Calculated properties

Formula & Space group & System & Theory & Remark & Result & measured \\
\hline
Al$_2$GaP$_2$As & Imm2, No. 44 & - & r²SCAN & - & cell volume per atom 21.2 A^3/atom & - \\
zinc germanium diarsenide & R3m, No. 160 & +3.6% shear strain between [1-100] and [0001] & r²SCAN & - & total energy per atom referenced to zero strain 2.994 meV atom⁻¹; shear component of the stress tensor 1.138 GPa & - \\
AuLa & Pm-3m, No. 221 & - & LDA & - & cell volume per atom 24.9 A^3/atom & - \\
Cd3In2SnO8 & Cm & - & LDA & - & enthalpy of formation -1.61 eV/atom & - \\
Ge3SiC2 & P3m1 & - & SCAN & doubtful: it includes the strain energy of another functional's geometry & enthalpy of formation 0.40 eV/atom & - \\
ordered Cd$_{0.8}$Hg$_{0.2}$Te & Imm2, No. 44 & - & LDA & - & computed min. direct gap 0.368 eV & Cd0.8Hg0.2Te (alloy, F-43m): band gap 1.05 eV (300 K, optical transmission) \\
ZrWMo & Imma & -0.5% biaxial strain in the (001) plane & PBEsol & - & longest Mo bond length in the first coordination shell 2.671 Å; out-of-plane strain normal to (001) 0.558 % & - \\
Co$_6$MgGe$_3$Si$_3$ & P-6m2, No. 187 & at 1.5 GPa & PBE & - & density of states N(E) averaged over approximately E$_F$ ± 0.4 eV 0.528 states/eV per atom & - \\
BiInPt$_6$ & P4/mmm, No. 123 & - & SevenNet-0 (machine-learned potential) & - & cell volume per atom 17.4 A^3/atom & - \\
Cu$_3$Co & Pmmm, No. 47 & - & PBE & - & density of states N(E) averaged over approximately E$_F$ ± 0.2 eV 0.831 states/eV per atom; mean magnitude of the group velocity on the Fermi surface 3.087 10⁵ m/s; spin polarisation in the vicinity of the Fermi level -62.33 %; maximum spin magnetic moment on a single atom 1.461 μB & - \\
hafnium(IV) silicate & Cmmm, No. 65 & - & HSE06 & - & computed min. direct gap 3.466 eV & - \\
In5AlN6 & P31m & - & r2SCAN+D3(BJ)-ATM & - & m$_h$* (harmonic average over directions) 0.248 m₀ & - \\
tungsten(IV) sulfide & P6$_3$/mmc, No. 194 & +2% biaxial strain in the (0001) plane & r2SCAN+D3(BJ)-ATM & - & cell volume per atom 18.8 A^3/atom & unstrained WS2 (P63/mmc): volume 17.68 Å³/atom (diffraction) \\
Al$_3$Y$_2$BN$_6$ & Cm, No. 8 & - & HSEsol & - & computed band-gap energy 3.25 eV & - \\
Li$_8$SiGeO$_8$ & Amm2, No. 38 & -0.5% uniaxial strain along [010] & PBE & - & unit cell dimension a 6.031 Å; lattice parameter b 7.697 Å; c-axis lattice parameter 7.380 Å; density ρ 2.755 g/cm3; average nearest-neighbor distance 1.822 Å; shortest bond length from Ge to its first coordination sphere 1.779 Å & - \\
HfW2ZrSi4 & Pm & - & PET-OMat-S (machine-learned potential) & - & enthalpy of formation -0.39 eV/atom & - \\
FeTiI$_6$ & R3, No. 146 & - & B3LYP & - & maximum spin magnetic moment on a single atom 3.576 μB & - \\
Bi$_2$Sn$_2$Au & C222, No. 21 & - & SevenNet-l3i5 (machine-learned potential) & - & enthalpy of formation -0.03 eV/atom & - \\
ordered Sn$_{0.2}$Si$_{0.8}$ & Cm, No. 8 & -0.5% biaxial strain in the (010) plane & MACE-MPA-0 (machine-learned potential) & - & total energy per atom referenced to zero strain 0.547 meV atom⁻¹; average in-plane stress (tensile positive) -0.745 GPa & - \\
ordered InSe$_{0.75}$S$_{0.25}$ & P3m1, No. 156 & -1% uniaxial strain along [1-100] & PBE+D3 & - & computed band-gap energy 0.45 eV & - \\
InGa2N2Sb & P3m1 & - & PET-OMAD-S (machine-learned potential) & - & enthalpy of formation -0.25 eV/atom & - \\
Ni$_6$MoNb & P-6m2, No. 187 & - & r²SCAN & - & density of states N(E) averaged over approximately E$_F$ ± 0.2 eV 0.659 states/eV per atom & - \\
TlAgTeO$_3$ & Iba2, No. 45 & +3.38% shear strain between [100] and [010] & r²SCAN & - & m$_e$* 0.58 m₀ & - \\
wurtzite indium monophosphide & P6$_3$mc, No. 186 & - & r2SCANh & - & computed band-gap energy 1.44 eV & InP (P63mc): band gap 1.42 eV (nanostructure, 300 K, photoluminescence) \\